Br8 Cd2 K1 Mn1 (space group P-1); HSE06; magnitude of the largest Mn magnetic moment within atomic spheres 4.04 Bohr magnetons
Cs2Mn(CO3)2 (space group R-3m); HSE06; magnitude of the largest Mn magnetic moment within atomic spheres 4.35 Bohr magnetons
hematite (iron sesquioxide); HSE06; magnitude of the largest Fe magnetic moment within atomic spheres 3.94 Bohr magnetons [experiment: ordered moment 5 μB (α, corundum, for Fe)]
rutile NiF2 (space group P42/mnm); HSE06; magnitude of the largest Ni magnetic moment within atomic spheres 1.76 Bohr magnetons [experiment: ordered moment 2 μB (rutile, for Ni)]
Fe8 Mn3 O16 Zn1 (space group R3m); HSE06; magnitude of the largest Fe magnetic moment within atomic spheres 4.04 Bohr magnetons; magnitude of the largest Mn magnetic moment within atomic spheres 3.96 Bohr magnetons; magnitude of the largest O magnetic moment within atomic spheres 0.29 Bohr magnetons
Ag1 Mn2 O6 Pa1 (space group R3); HSE06; magnitude of the largest Mn magnetic moment within atomic spheres 4.08 Bohr magnetons
O6 Pb3 Tc1 (space group Cmc21); HSE06; magnitude of the largest Tc magnetic moment within atomic spheres 0.42 Bohr magnetons
Cl6 K2 Mn1 Zn1 (space group R-3); HSE06; magnitude of the largest Mn magnetic moment within atomic spheres 4.49 Bohr magnetons
CrZrTaO6 (space group P42nm); HSE06; magnitude of the largest Cr magnetic moment within atomic spheres 2.48 Bohr magnetons
lithium cuprate (space group Immm); HSE06; magnitude of the largest Cu magnetic moment within atomic spheres 0.70 Bohr magnetons; magnitude of the largest O magnetic moment within atomic spheres 0.15 Bohr magnetons [experiment: ordered moment 0.96 μB (orthorhombic Immm, for Cu, powder neutron diffraction), ordered moment 0.11 μB (for O, at 2 K, by neutron diffraction, on a single crystal)]
Nb1 O8 Sr4 V1 (space group Cmmm); HSE06; magnitude of the largest V magnetic moment within atomic spheres 1.47 Bohr magnetons
Cl9 Mn2 Rb1 Tl3 (space group P-3m1); HSE06; magnitude of the largest Mn magnetic moment within atomic spheres 4.15 Bohr magnetons
Cr1 F2 Fe1 O2 (space group Pmm2); HSE06; magnitude of the largest Fe magnetic moment within atomic spheres 4.02 Bohr magnetons; magnitude of the largest Cr magnetic moment within atomic spheres 2.45 Bohr magnetons; magnitude of the largest O magnetic moment within atomic spheres 0.21 Bohr magnetons; magnitude of the largest F magnetic moment within atomic spheres 0.15 Bohr magnetons
Cl6 H8 Mo1 N2 (space group C2/m); HSE06; magnitude of the largest Mo magnetic moment within atomic spheres 1.38 Bohr magnetons
Li1 Pa8 S17 (space group C2/m); HSE06; magnitude of the largest Pa magnetic moment within atomic spheres 0.88 Bohr magnetons
O11 U1 W3 (space group Pmma); HSE06; magnitude of the largest U magnetic moment within atomic spheres 0.81 Bohr magnetons
Mg2 Ni2 O9 Ta2 (space group P-3c1); HSE06; magnitude of the largest Ni magnetic moment within atomic spheres 1.73 Bohr magnetons
Ba1 K1 O8 Ru2 (space group C2/m); HSE06; magnitude of the largest Ru magnetic moment within atomic spheres 0.62 Bohr magnetons; magnitude of the largest O magnetic moment within atomic spheres 0.14 Bohr magnetons
O7 P2 Ta1 (space group P21); HSE06; magnitude of the largest Ta magnetic moment within atomic spheres 0.41 Bohr magnetons
Ca2 Cl8 Fe1 Pb1 (space group P2/m); HSE06; magnitude of the largest Fe magnetic moment within atomic spheres 3.64 Bohr magnetons
Au1 In3 Na3 O8 (space group C2/m); HSE06; magnitude of the largest Au magnetic moment within atomic spheres 0.31 Bohr magnetons; magnitude of the largest O magnetic moment within atomic spheres 0.28 Bohr magnetons
Fe1 K2 Np1 O6 (space group Fm-3m); HSE06; magnitude of the largest Fe magnetic moment within atomic spheres 4.04 Bohr magnetons
Ca5 Ga2 Mn4 O16 Sr1 (space group Pm); HSE06; magnitude of the largest Mn magnetic moment within atomic spheres 3.11 Bohr magnetons
Ag2 Cl8 Rb1 Th1 (space group P-1); HSE06; magnitude of the largest Ag magnetic moment within atomic spheres 0.15 Bohr magnetons